Computed values

1. Na2CdSnCl6 (space group R3): r2SCAN frequency of the lowest Γ-point optical mode (negative values denote imaginary frequencies) 68.46 cm-1
2. Ti2NiAg (space group Fm-3m), on the lattice of Sc2NiAg: r2SCAN total magnetic moment per atom 0.7 μ_B/atom
3. hexagonal BaHOI (space group P6$_{3}$mc): MACE-MPA-0 (machine-learned potential) ΔE$_{f}$ -2.0 eV atom⁻¹
4. monoclinic Al$_{2}$Ag$_{2}$SSe$_{3}$ (space group C2): PBEsol m$_{e}$* 0.15 m0
5. wurtzite ZnSe (space group P6$_{3}$mc), (10$\bar{1}$0) in-plane biaxial strain of -1.5%: PBEsol frequency of the lowest Γ-point optical mode (negative values denote imaginary frequencies) 44.65 cm-1, average ε$_{∞}$ 7.205, zero-frequency electronic refractive index (directional average) 2.684; vs measured: unstrained ZnSe (F-43m): electronic permittivity = 5.7; unstrained ZnSe (phase not stated): refractive index = 2.39 (single crystal, at 10600 nm, cubic)
6. tetragonal V$_{2}$ScLuO$_{8}$ (space group I$\bar{4}$m2): r2SCAN+D3(BJ)-ATM frequency of the lowest Γ-point optical mode (negative values denote imaginary frequencies) 91.35 cm-1, average ε$_{∞}$ 4.418, zero-frequency electronic refractive index (directional average) 2.102, birefringence (n$_{e}$ − n$_{o}$) 0.191
7. CoSn2 (space group Fm-3m): WC V/N 19 Å³/atom; vs measured: CoSn2 (I4/mcm): volume = 18.42 Å³/atom (diffraction)
8. Be3ZnS3Te (space group R3m): HSE06 computed E$_{g}$^dir 2.438 eV
9. tetragonal ZnRb$_{2}$GeTe$_{4}$ (space group I$\bar{4}$2m): TM m$_{e}$* 0.33 m0
10. AgInGeO4 (space group I-4): PBEsol C$_{33}$ 55.21 GPa, C$_{44}$ 15.65 GPa, ν (Hill average) 0.407, aggregate compressional wave velocity V$_{P}$ 3.830 km s⁻¹, transverse acoustic velocity v$_{T}$ in polycrystalline form 1.514 km s⁻¹, θ$_{D}$ from elastic constants 201.9 K
11. tetragonal AlGa$_{4}$AgS$_{8}$ (space group P$\bar{4}$2m): HSE06 D$_{calc}$ 3.594 g/cm3, average nearest-neighbor distance 2.278 Å, length of lattice vector a 5.215 Å, lattice parameter c 11.39 Å, mean bond length between the S site and its 3 nearest neighbours 2.339 Å
12. Pb5S4Te (space group C2/m): PET-OMAD-S (machine-learned potential) compression modulus 49 GPa
13. tetragonal AuLaN (space group P4/nmm): TPSS V/N 18 Å³/atom
14. monoclinic SnThNa$_{2}$S$_{4}$ (space group P2/m): PBEsol ΔE$_{f}$ -1.4 eV atom⁻¹
15. tetragonal SnSr$_{4}$Te$_{5}$ (space group I4/mmm): r2SCAN length of lattice vector a 4.697 Å, lattice parameter c 33.32 Å, D$_{calc}$ 5.002 g/cm3, average nearest-neighbor distance 3.295 Å
16. tetragonal ordered IrGa$_{0.5}$Al$_{0.5}$ (space group P4/mmm): PBEsol V/N 14 Å³/atom